First-principles data

GaAu₂Mg (P6₃/mmc) by DFT (r2SCAN) → a 4.384 Å, cell parameter along the c axis 8.684 Å; vs measured: a = 4.402, c = 8.54 Å (297 K, diffraction)
Rh₅Ir₃ (P4/mmm) by optB88-vdW → mean density of states in a window of roughly ±0.2 eV centred on E_F 1.123 states/eV per atom
CuNiCoTi (F-43m) by HSEsol → mean density of states in a window of roughly ±0.4 eV centred on E_F 0.343 states/eV per atom
NiLaSb (P6₃/mmc), lead at the antimony position (Pb_Sb), 1 in every 8 substituted by PET-OMat-S (machine-learned potential) → substitutional energy 1.56 eV
Hg₃BeS₄ (P-43m) by SevenNet-0 (machine-learned potential) → bulk elastic modulus 54 GPa
LaCuAs (Cmcm) by DFT-PBEsol → volume per atom 20.8 Å³ per atom
Hf2VSnS8 (P2/m) by rVV10 → mean density of states in a window of roughly ±0.4 eV centred on E_F 0.327 states/eV per atom, spin polarization around the Fermi energy 72.03 %, maximum local spin moment 1.028 Bohr magnetons
ZrHf₃CN₂ (R3m), phosphorus at the nitrogen position (P_N) (next to 6 Hf), 1 in every 8 substituted by hybrid DFT (HSE06) → mean density of states in a window of roughly ±0.4 eV centred on E_F 0.353 states/eV per atom
Mg2Hf2Pt3 (R-3m), (10-11) surface, 11.7 Å film by DFT (r2SCAN) → average nearest-neighbor distance ⟨d_NN⟩ 2.643 Å, film thickness measured between the outermost atomic centers 10.54 Å, closest atom–atom distance 2.565 Å
BiZrHf(100) surface (Pnma), d_slab = 11.2 Å by r²SCAN+SOC (remark: doubtful: it includes the strain energy of another functional's geometry) → surface energy per unit area 1.72 J/m^2
Mg4Ag5Sn (P4/mmm), (110) surface, 9.6 Å film by hybrid DFT (HSE06) (remark: doubtful: it includes the strain energy of another functional's geometry) → surface energy per unit area 0.69 J/m^2
ZnHgSeTe(11-20) surface (P3m1), d_slab = 10.7 Å by DFT-PBEsol → ionisation energy 5.12 eV
SnLaSe(100) surface (I4/mmm), d_slab = 4.2 Å by DFT (r2SCAN) → mean density of states in a window of roughly ±0.2 eV centred on E_F 0.712 states/eV per atom
Mn8N (Fm-3m) by DFT (r2SCAN) (remark: doubtful) → a 7.750 Å
lanthanum(III) tungstate (C2/c), platinum at the tungsten position (Pt_W) (4-fold site), 1 in every 6 substituted by hybrid DFT (HSE06) → computed widest DOS gap near the Fermi level E_F 1.947 eV, computed highest occupied to lowest unoccupied eigenvalue gap 1.947 eV
ZrHf₂Sc₃N₆ (C2/m), neutral scandium antisite on the hafnium site (Sc_Hf), periodic cell with 36 atoms by DFT (LDA) → mean density of states in a window of roughly ±0.4 eV centred on E_F 0.218 states/eV per atom
Pb₂Mg₂TeSSe₂ (P-1) by DFT (r2SCAN) → volume per atom 25.7 Å³ per atom
CoRh₄(10-11) surface (R-3m), d_slab = 4.6 Å by MACE-MPA-0 (machine-learned potential) → surface energy per unit area 2.11 J/m^2
copper aluminum diselenide(101) surface (P4₂/m), d_slab = 8.3 Å by DFT-PBEsol → electron affinity (EA) 3.92 eV
Al₃Cu₂La (P6/mmm) by r²SCAN+SOC → mean density of states in a window of roughly ±0.4 eV centred on E_F 0.287 states/eV per atom
NiFe₃(100) surface (Immm), d_slab = 8.6 Å by DFT-PBEsol → mean density of states in a window of roughly ±0.2 eV centred on E_F 1.043 states/eV per atom, spin polarization around the Fermi energy -65.23 %, maximum local spin moment 2.883 Bohr magnetons
B₃N₂As (I-4m2), neutral boron vacancy (V_B) (next to 4 N), supercell size: 30 atoms, reference: pure elements by LAK (remark: doubtful: it includes the strain energy of another functional's geometry) → E_form -0.36 eV
Lu₆TeO₁₂ (R-3) by MACE-MPA-0+D3(BJ) (machine-learned potential) → volume per atom 12.6 Å³ per atom
yttrium disilicide, (10-11) film, around 8 angstroms thick, outermost silicon swapped out for germanium by HISS (remark: doubtful) → mean density of states in a window of roughly ±0.2 eV centred on E_F 0.266 states/eV per atom